First-principles data

Crystal  Symmetry  System  Theory  Result  experiment
ZrTa2MoSi2  Cm, monoclinic  -  r2SCAN  bulk resistivity at room temperature 50.9 μΩ-cm  -
WSe3  Imma, orthorhombic  -  MS0  volume 22.9 Å^3/atom  -
RuPSe  P21/c, monoclinic  (001) plane strained biaxially by +0.75%  HSE06  volume 16.2 Å^3/atom  -
Cs2RbAlCl6  Fm-3m, cubic  -  r2SCAN  volumetric mass density 3.078 g/cm³; mean nearest-neighbor separation 2.713 Å; unit-cell parameter a 10.84 Å; average of the 6 shortest interatomic distances from the Rb site 3.088 Å  -
antiperovskite Co4N  -  -  PBEsol  frequency of the lowest Γ-point optical mode (negative values denote imaginary frequencies) 107.2 1/cm  -
monoclinic CoAs2  -  -  PET-OMat-S (machine-learned potential)  lattice thermal conductivity (κ_xx + κ_yy + κ_zz)/3 at room temperature 19.22 W/m-K; average lattice thermal conductivity of the isotopically pure crystal at room temperature 19.22 W/m-K  thermal conductivity = 11.7 W/(m K) (polycrystal, 300 K, total thermal conductivity)
HfZr5AuSn  Pmm2  -  PET-OMat-S (machine-learned potential)  bulk modulus B_0 110 GPa  -
MnSe  Cmc21, orthorhombic  -  r2SCANh  calculated bandgap energy 3.26 eV  MnSe (NaCl type, Fm-3m): band gap = 2.5 eV